Simulation summary

wolframite-type MgWO4 (space group P2/c), +1% biaxial strain in the (001) plane by HSE06+BSE => binding energy Eb of the lowest-energy direct exciton 1.056 eV, first bright exciton energy EX 4.090 eV, n_BSE(589 nm) 2.183 [measured: unstrained MgWO4 (P2/c): refractive index = 2.2027 (at 633 nm, greatest principal value, prism coupler)]
HfZrGe2O8 (space group Cmmm) by DFT-PBEsol => directional harmonic mean hole mass ⟨1/mh*⟩⁻¹ 1.703 m0, G_Hill 110.8 GPa, Hill-averaged Young's modulus 284.9 GPa, Poisson's ratio (Voigt–Reuss–Hill average) 0.285, polycrystalline longitudinal elastic wave velocity vl 7.367 km s⁻¹
SrInF6 (space group Fm-3m) by DFT (LDA) => enthalpy of formation -2.76 eV atom⁻¹
rhombohedral AgIn4LaS8 (space group R3m, rhombohedral) by DFT-PBEsol => G_Hill 14.15 GPa, Hill-averaged Young's modulus 39.58 GPa, ω_max(Γ) of the simulation cell 337.8 1/cm, energy relative to the composition-weighted average of La5AgS8 and In5AgS8 in their F-43m forms 43.90 meV per atom, Poisson's ratio (Voigt–Reuss–Hill average) 0.399, polycrystalline longitudinal elastic wave velocity vl 4.183 km s⁻¹
rhombohedral SrCdICl3 (space group R3m, rhombohedral) by optB88-vdW => bulk elastic modulus 21 GPa
rhombohedral Bi2Sb2S3Se3 (space group R3m, rhombohedral) by PET-OMAD-S+D3(BJ) (machine-learned potential) (remark: without LO-TO splitting) => highest phonon wavenumber at q = 0 (without LO–TO splitting) 272 1/cm
orthorhombic Ag4Au3 (space group Immm, orthorhombic) by DFT-r2SCAN (remark: without LO-TO splitting) => highest phonon wavenumber at q = 0 (without LO–TO splitting) 151 1/cm
tetragonal ZrSrO2Te (space group P4mm, tetragonal) by DFT-PBEsol => lowest optical phonon frequency at Γ (imaginary shown as negative) 89.42 1/cm, direction-averaged optical dielectric constant 6.155, directionally averaged long-wavelength refractive index 2.481
monoclinic GaIn3Co2Fe (space group C2/m, monoclinic) by SevenNet-l3i5 (machine-learned potential) => mean atomic volume 16.6 Å³ per atom
rhombohedral FeLaO3 (space group R-3c, rhombohedral), uniaxial [0001] strain of -2% by HSE12 => magnetic moment per atom 1.00 μB/atom [measured: unstrained FeLaO3 (orthorhombic perovskite, Pnma): saturation moment per atom = 0.0088 μB (single crystal, in a saturating field, weak ferromagnetic moment of canted antiferromagnet)]
InTi2N MAX phase by DFT-r2SCAN => DOS near EF (about ±0.2 eV) 0.540 states/eV per atom
monoclinic Au2Rb6IBr3 (space group C2, monoclinic) by PET-MAD-S 1.6+D3(BJ) (machine-learned potential) (remark: without LO-TO splitting) => highest phonon wavenumber at q = 0 (without LO–TO splitting) 107 1/cm